Calculated properties

With DFT-PBEsol, we obtain for SnSi2O6 (space group C222) (-1.6% biaxial strain in the (001) plane) a ΔE vs. the undeformed cell of 2.516 meV/atom and an avg. in-plane stress (+ = tension) of -1.416 GPa.
With DFT-PBEsol, we obtain for TiPt3 (space group Pm-3m) (on the lattice of TiCo3) a ⟨d_NN⟩ of 2.505 Å and a mean distance between the platinum site and the 12 closest atoms of 2.505 Å.
With vdW-DF-cx, we obtain for TiBiRu2O6 (space group R3) (+2% biaxial strain in the (11-20) plane) a calculated bandgap of 0.0 eV.
With GFN1-xTB (tight binding), we obtain for rock-salt TiN (space group Fm-3m) (+3% shear strain between [001] and [110]) a lowest optical phonon frequency at Γ (imaginary shown as negative) of 285.1 1/cm.
With DFT (r2SCAN), we obtain for MgS (space group F-43m) an atomic volume of 23 Å3/atom. In the lab, MgS (Fm-3m) shows a volume of 17.61 Å³/atom (diffraction).
With PET-MAD-S 1.6 (machine-learned potential), we obtain for TaSi3C4 (space group P3m1) (uniaxially strained by +3% along [11-20], zero transverse strain) a ΔE vs. the undeformed cell of 12.68 meV/atom and a σ_uniaxial (tensile > 0) of 11.71 GPa.
Calculations on Ba2TiSnO6 (space group P4/mmm) (biaxial ε_∥ = -2%, (110) plane) with MACE-MPA-0 (machine-learned potential) yield a ΔE vs. the undeformed cell of 10.35 meV/atom and an avg. in-plane stress (+ = tension) of -6.277 GPa.
With DFT-PBE, we obtain for Ca2ZnO2Cl2 (space group I4/mmm) a conduction-band effective mass of 0.38 m_0.
With DFT-PBEsol, we obtain for an atomically thin sheet of SnPt2Se6 an E_vac − E_CBM of 4.4 eV.
Calculations on LiH (space group P63/mmc) with GW (G0W0 from PBEsol) yield a calculated bandgap of 3.6 eV.
Calculations on In2GaAlS6 (space group P-6m2) with DFT-PBEsol yield a single-crystal elastic constant C13 of 48.28 GPa, a single-crystal elastic constant C33 of 152.4 GPa, a single-crystal elastic constant C44 of 40.07 GPa, a Hill-averaged Poisson ratio of 0.338, a polycrystalline longitudinal sound velocity of 5.428 km/s and a shear sound speed (polycrystalline) of 2.686 km/s.
Calculations on Cd2SeTe (space group Pmc2_1) with PBE+D3 yield a calculated E_g^dir of 0.597 eV.
Calculations on GeSi2 (space group Imm2) (biaxial ε_∥ = +1.6%, (001) plane) with GFN1-xTB (tight binding) yield a ΔE vs. the undeformed cell of 4.281 meV/atom and an avg. in-plane stress (+ = tension) of 1.843 GPa.
With TPSS, we obtain for Cr2MoO9 (space group Cmmm) a density of states within about 0.4 eV of the Fermi energy of 0.363 states/eV per atom.
With DFT-PBE, we obtain for RuIr (space group P4/mmm) an enthalpy of formation of 0.0 eV atom⁻¹.
With PBE+U, we obtain for cubic PbZrO3 (space group Pm-3m) a Voigt–Reuss–Hill shear modulus of 77.54 GPa, a Hill Young's modulus E_H of 199.5 GPa, a single-crystal elastic constant C11 of 292.3 GPa, a single-crystal elastic constant C12 of 87.69 GPa and a single-crystal elastic constant C44 of 64.33 GPa. As measured, PbZrO3 (Pm-3m) has a C11 of 180.3 GPa (cubic perovskite, single crystal, paraelectric phase, softened close to the antiferroelectric transition temperature, Brillouin light scattering) and a C44 of 71.3 GPa (cubic perovskite, single crystal, paraelectric phase, about 151 K above the antiferroelectric transition, Brillouin light scattering).
Calculations on rock-salt PbTe with DFT (r2SCAN) yield an atomic volume of 35 Å3/atom. Experimentally, it has a volume of 33.60 Å³/atom (diffraction).
Calculations on NbO (space group Pm-3m) (biaxial ε_∥ = +1%, (001) plane) with DFT (r2SCAN) yield an atomic volume of 13 Å3/atom. In experiments on unstrained NbO (Pm-3m), the volume is 12.44 Å³/atom (diffraction).
Calculations on SrHfO3 (space group Amm2) with HSE06@PBE yield a calculated bandgap of 5.6 eV. Experiment gives SrHfO3 (cubic perovskite, Pm-3m) a band gap of 6.1 eV.
Calculations on Al2AsP (space group R3m) with PET-OMAD-S (machine-learned potential) (remark: without LO-TO splitting) yield a highest Γ-point phonon frequency of 412 1/cm.
With DFT-PBEsol, we obtain for NbMnCoIn (space group F-43m) (in the NbMnCoAl lattice) a ⟨d_NN⟩ of 2.546 Å and a mean distance between the indium site and the 8 closest atoms of 2.546 Å.
Calculations on Al2B2N3As (space group Pmm2) with r²SCAN+rVV10 yield an atomic volume of 14 Å3/atom.
With PET-MAD-S 1.6 (machine-learned potential), we obtain for YW6P4Cl4 (space group P-1) an enthalpy of formation of -0.5 eV atom⁻¹.
With DFT (r2SCAN), we obtain for ScTaO4 (space group P-4m2) (remark: doubtful) a conduction-band effective mass of 0.74 m_0.
Calculations on hollandite RbRu4O8 (biaxial ε_∥ = +1.2%, (001) plane) with PET-OMAD-S (machine-learned potential) yield an atomic volume of 12 Å3/atom.
With r²SCAN+D3(BJ)-ATM, we obtain for MgZnHgTe3 (space group C2221) (remark: doubtful: it includes the strain energy of another functional's geometry) an enthalpy of formation of -0.6 eV atom⁻¹.
Calculations on InGaSe2 (space group P3m1) (uniaxially strained by +3% along [11-20], zero transverse strain) with PBEsol+D3(BJ) (remark: doubtful: the gap is so narrow that the bands may be crossed or inverted) yield a calculated bandgap of 0.1 eV.
With DFT-PBEsol, we obtain for W7Nb (space group P-4m2) an atomic volume of 16 Å3/atom.
With DFT (LDA), we obtain for VSi (space group Fm-3m) an enthalpy of formation of 0.0 eV atom⁻¹.
Calculations on LiBaAs (space group P-6m2) (biaxial ε_∥ = -2.4%, (0001) plane) with RPBE (remark: without LO-TO splitting) yield a highest Γ-point phonon frequency of 366 1/cm.
Calculations on WNbS2Se2 (space group P-6m2) with RPBE yield a calculated bandgap of 0.0 eV.
With DFT (r2SCAN), we obtain for an atomically thin sheet of In2Ga2Se3Te (remark: doubtful) a valence band maximum below the vacuum level of 5.5 eV.